DFT results

We ran LDA on 3R-MoS$_2$ in R3m, #160 (shear strain of +2.4% between the [1$\bar{1}$00] and [0001] directions) (remark: without LO-TO splitting) and found that its top zone-centre optical mode is 470 1/cm. As measured, unstrained MoS2 (P63/mmc) has a highest zone-centre phonon of 470 cm⁻¹ (300 K, infrared reflectivity).
We ran PET-OMAD-S (machine-learned potential) on ordered Al$_{0.4}$In$_{0.6}$N in Imm2, #44 (remark: without LO-TO splitting) and found that its top zone-centre optical mode is 696 1/cm.
We ran PBEsol on Cs$_2$HgPo$_2$ in C2/m, #12 (+1% [001] uniaxial strain) (remark: without LO-TO splitting) and found that its top zone-centre optical mode is 170 1/cm.
We ran r2SCAN on RbCdBiI$_6$ in P312, #149 (at 6 gigapascals) (remark: without LO-TO splitting) and found that its top zone-centre optical mode is 159 1/cm.
We ran HSE06+D3(BJ) on 1T-TaTe$_2$ in P$\bar{3}$m1, #164 (remark: without LO-TO splitting) and found that its top zone-centre optical mode is 236 1/cm.
When PdPtNi$_2$GeSi in P4mm, #99 is calculated with r2SCAN (remark: without LO-TO splitting), the top zone-centre optical mode is 414 1/cm.
When 3R-CuInO$_2$ (-0.5% [0001] uniaxial strain) is calculated with PBEsol (remark: without LO-TO splitting), the top zone-centre optical mode is 667 1/cm. Experiment gives unstrained CuInO2 (3-layer polytype, R-3m) a highest zone-centre phonon of 678 cm⁻¹ (powder, Raman).
We ran SevenNet-0 (machine-learned potential) on Y$_2$NiP in Amm2, #38 (remark: without LO-TO splitting) and found that its top zone-centre optical mode is 256 1/cm.
We ran HSE06+D3 on GeF$_4$ in I$\bar{4}$3m, #217 (at 2 gigapascals) (remark: without LO-TO splitting) and found that its top zone-centre optical mode is 762 1/cm.
We ran N12 on IrIn$_2$ in Fm$\bar{3}$m, #225 (remark: without LO-TO splitting) and found that its top zone-centre optical mode is 153 1/cm.
When Mg$_2$Hg$_2$S$_3$Te in Cmmm, #65 is calculated with r2SCAN (remark: without LO-TO splitting), the top zone-centre optical mode is 237 1/cm.
We ran SG4 on NiAs-type PtSn in P6$_3$/mmc, #194 ((0001)-plane biaxial strain: +1.5%, cell clamped out of plane) (remark: without LO-TO splitting) and found that its top zone-centre optical mode is 188 1/cm.
We ran MACE-MPA-0 (machine-learned potential) on Rh$_3$Pd$_3$Zn$_3$InGa$_2$ in Cmm2, #35 (at 8 gigapascals) (remark: without LO-TO splitting) and found that its top zone-centre optical mode is 242 1/cm.
When Ag$_2$PbI$_4$ in C2/m, #12 is calculated with r2SCAN (remark: without LO-TO splitting), the top zone-centre optical mode is 125 1/cm.
When ScPt$_2$Cd in I$\bar{4}$m2, #119 is calculated with MACE-MPA-0 (machine-learned potential) (remark: without LO-TO splitting), the top zone-centre optical mode is 211 1/cm.
When InSbTe$_4$ in C2/m, #12 is calculated with optB88-vdW (remark: without LO-TO splitting), the top zone-centre optical mode is 136 1/cm.
We ran r2SCAN on Sr$_2$Ca$_2$Mg$_2$AsP$_3$ in Cm, #8 (shear strain of +2.25% between the [001] and [010] directions) (remark: without LO-TO splitting) and found that its top zone-centre optical mode is 344 1/cm.
When YNb$_2$Ge$_2$ in I4/mmm, #139 (cell parameters taken from YV$_2$Ge$_2$) is calculated with PET-OMat-S (machine-learned potential) (remark: without LO-TO splitting), the top zone-centre optical mode is 344 1/cm.
We ran r2SCAN on InGa$_3$AlN$_5$ in R3m, #160 (remark: without LO-TO splitting) and found that its top zone-centre optical mode is 786 1/cm.
We ran PET-OMAD-S (machine-learned potential) on Sn$_2$PbSi$_5$ in Cmm2, #35 (remark: without LO-TO splitting) and found that its top zone-centre optical mode is 425 1/cm.
When ordered In$_{0.75}$Ga$_{0.25}$Bi in P$\bar{4}$m2, #115 is calculated with r2SCAN (remark: without LO-TO splitting), the top zone-centre optical mode is 177 1/cm.
When Ba$_2$HfS$_2$Se$_2$ in I4/mmm, #139 ((001) plane strained biaxially by +2.4%) is calculated with PBEsol (remark: without LO-TO splitting), the top zone-centre optical mode is 307 1/cm.
When FeB in Cmcm, #63 is calculated with HSE06 (remark: doubtful: the run may have ended in a false, metastable or unconverged electronic or spin state; without LO-TO splitting), the top zone-centre optical mode is 832 1/cm.
We ran PBEsol on BaHBrCl in Pm, #6 (remark: without LO-TO splitting) and found that its top zone-centre optical mode is 4128 1/cm.